Q: What does PET-OMat-S (machine-learned potential) give for hexagonal intermetallic CoNi4Cu5 in No. 187 (remark: without LO-TO splitting)?
A: The top zone-centre optical mode is 279 cm⁻¹.

Q: What does GGA-PBEsol give for GeSiO4 in P63 (at 12 GPa)?
A: The volume is 13.8 Å³ per atom.

Q: What does r²SCAN give for GaAl4P4As in R3m (at 4 GPa)?
A: The average electron effective mass is 0.32 m_e.

Q: What does GGA-PBEsol give for TiCrNb2N4 in P3m1 (at 2.5 GPa)?
A: The a-axis length is 2.883 Å, the length of lattice vector c is 10.82 Å, the density is 7.282 g/cc, the average nearest-neighbor distance ⟨dNN⟩ is 2.123 Å and the average of the 6 shortest interatomic distances from the Nb site is 2.211 Å.

Task: estimate the GGA-PBE result for rhombohedral LiTlF4 (lithium thallium fluoride) in No. 166.
Answer: enthalpy of formation -2.12 eV atom⁻¹

Task: estimate the PET-OMAD-S (machine-learned potential) result for tetragonal CsKMgTe2 (cesium potassium magnesium telluride) in No. 115.
Answer: GH 7.39 GPa, E_VRH 19.80 GPa, single-crystal elastic constant C11 30.12 GPa, single-crystal elastic constant C12 14.76 GPa, single-crystal elastic constant C13 15.05 GPa and single-crystal elastic constant C33 37.54 GPa

Task: estimate the MACE-MPA-0 (machine-learned potential) result for hexagonal intermetallic WRuCo6 in No. 187.
Answer: lowest optical-branch frequency at the BZ center (negative for an imaginary mode) 112.4 cm⁻¹

Task: estimate the HSE06+D3(BJ) result for rhombohedral Ge4SnSiN8 in No. 160 ((0001)-plane biaxial strain: +1%).
Answer: calculated band gap 2.75 eV

Task: estimate the HSE result for ε-FeSi in No. 198 (remark: doubtful: the step to a band edge, which was taken from another method's bands, may not hold here).
Answer: calculated minimum direct band gap 1.428 eV
In experiments on it, the smallest direct gap is 0.08 eV (single crystal, 4.2 K, infrared reflectivity and THz spectroscopy).

Q: What does GGA-PBEsol give for MnFe7B4 in Cmm2 (+2.4% biaxial strain in the (001) plane)?
A: The volume is 8.9 Å³ per atom.

Task: estimate the GGA-PBEsol result for rhombohedral GaAlPSb in No. 160 (biaxially strained by +3% in the (10-10) plane, cell otherwise fixed).
Answer: average nearest-neighbor distance ⟨dNN⟩ 2.477 Å, shortest bond length from P to its first coordination sphere 2.415 Å and d_max from P to its first coordination shell 2.514 Å

Task: estimate the GGA-PBEsol result for MnFeNi2 in Imm2 (+0.5% biaxial strain in the (100) plane).
Answer: N(E) within ~0.4 eV of EF 1.369 states/eV per atom, max. atomic spin moment ms 2.315 μ_B, strain energy 0.425 meV/atom and mean in-plane stress σ∥ (positive = tensile) 1.239 GPa

Q: What does rev-vdW-DF2 give for trigonal PbTiCO in No. 156?
A: The density is 7.193 g/cc, the average nearest-neighbor distance ⟨dNN⟩ is 2.054 Å, the a-axis length is 3.420 Å, the length of lattice vector c is 6.450 Å and the average of the 4 shortest interatomic distances from the Ti site is 2.006 Å.

Q: What does GGA-PBEsol give for tetragonal Cd4Sb2O in No. 139?
A: The volume is 22.3 Å³ per atom.

Q: What does r²SCAN give for ScPb2TaO6 in Amm2 (-1% biaxial strain in the (001) plane)?
A: The volume is 13.7 Å³ per atom.

Task: estimate the r²SCAN result for Nb2CGe MAX phase in No. 194.
Answer: density 7.816 g/cc, average nearest-neighbor distance ⟨dNN⟩ 2.338 Å, a-axis length 3.262 Å, length of lattice vector c 12.47 Å and average of the 12 shortest interatomic distances from the Ge site 2.989 Å
In the lab, Nb2CGe (P63/mmc) shows a density of 7.7 g/cm³ (theoretical density from lattice parameters) and a = 3.232, c = 12.591 Å (293 K, powder XRD).